formula  space group  case  theory  remark  electron affinity (EA) [eV]  experiment
Al3PSb2 (100) surface  No. 44  film thickness 8.4 Å  LAK  -  4.04  -
In3TeSeS  No. 8  isolated sheet, 3L  r2SCAN+D3(BJ)-ATM  doubtful  4.38  -
Ga2AlAsSb2  P3m1  (11-20) surface, 6.4 Å film  HSE  -  4.54  -
ordered Mg0.5Zn0.5O  -  thin film exposing the (001) face, thickness ≈ 9 Å, indexed as {100} in the underlying cubic cell  PBEsol+D3(BJ)  -  3.40  -
ordered Hf0.5Zr0.5O2 (100) surface  No. 59  film thickness 3.6 Å  GGA-PBE  -  2.65  -
Ga6TeSe5  -  isolated sheet  GGA-PBEsol  doubtful  3.69  -
MgCdTe2  R3m  (11-20) surface, 11.4 Å film  PBEsol+D3(BJ)  -  3.81  -
rock-salt RbCl  Fm-3m  (001) surface, 6.5 Å film  GGA-PBE  -  1.17  RbCl (Fm-3m): electron affinity 0.5 eV (film, photoelectric yield with synchrotron radiation)
H2MgO2  -  sheet  r²SCAN  -  0.69  -
Ga4AlP2As3 (100) surface  No. 119  film thickness 7.9 Å  r²SCAN  -  4.03  -
Ge2Sn  P-3m1  (11-20) surface, 4.3 Å film, hydrogen-capped  r²SCAN  -  3.35  -
alpha-quartz SiO2  P3221  (0001) surface, 12.7 Å film  r²SCAN  -  4.22  SiO2 (amorphous): electron affinity 0.9 eV (300 K, approximate)